| Formula | Symmetry | Case | experimental value | Functional | Remark | Result |
|---|---|---|---|---|---|---|
| α-quartz silicon(IV) oxide | P3_221 | - | volume = 12.55 Å³/atom (diffraction) | MACE-MPA-0 (machine-learned potential) | - | volume 13.4 Å3/atom |
| ZnCdTe2 | R3m | - | - | DFT-PBEsol | - | crystallographic density D_x 5.784 g/cc; mean NN distance 2.679 Å; unit cell dimension a 4.436 Å; unit-cell edge length c 21.89 Å; shortest interatomic distance involving Cd 2.776 Å |
| TiAlO3 | P63/mmc | - | - | DFT-PBE | doubtful: the average over energy may be far from the value at the Fermi level itself, and can even change the other way | density of electronic states g(E) within roughly 0.2 eV on either side of the Fermi level 0.388 states/eV per atom |
| In3Cd2RhCe | P-4m2 | - | - | revTPSS | - | computed VBM–CBM gap 0.00 eV |
| Zn3Hg3SeTe5 | P3m1 | - | - | PET-OMat-S (machine-learned potential) | - | volume 32.1 Å3/atom |
| niobium monophosphide | I4_1md | +3% biaxial strain in the (110) plane, other dimensions held | unstrained NbP (I41md): highest zone-centre phonon = 391 cm⁻¹ (single crystal, Raman at room temperature) | DFT-PBE | without LO-TO splitting | top zone-centre optical mode 355 1/cm |
| delta′-niobium(III) nitride | P6_3/mmc | +0.8% biaxial strain in the (0001) plane | - | DFT (LDA) | - | density of electronic states g(E) within roughly 0.2 eV on either side of the Fermi level 0.218 states/eV per atom; ⟨v_F⟩ 4.746 10⁵ m/s |
| SnZrS2Se2 | P3m1 | -1% uniaxial strain along [1-100] | - | DFT-PBEsol | - | computed lowest direct bandgap 1.037 eV |
| copper indium oxide | P6_3/mmc | on the lattice of CuGaO2 | - | HSE03 | - | computed VBM–CBM gap 2.12 eV |
| CsAsBr4 | Cmmm | - | - | DFT (LDA) | doubtful | hole conductivity effective mass (directional harmonic mean) 1.407 m_e |
| YbHfWO6 | P4mm | - | - | DFT-PBEsol | 4f levels left out | density of electronic states g(E) within roughly 0.2 eV on either side of the Fermi level 0.690 states/eV per atom |
| Li5SbO5 | C2/m | - | - | HSE06@PBE | - | computed lowest direct bandgap 5.133 eV |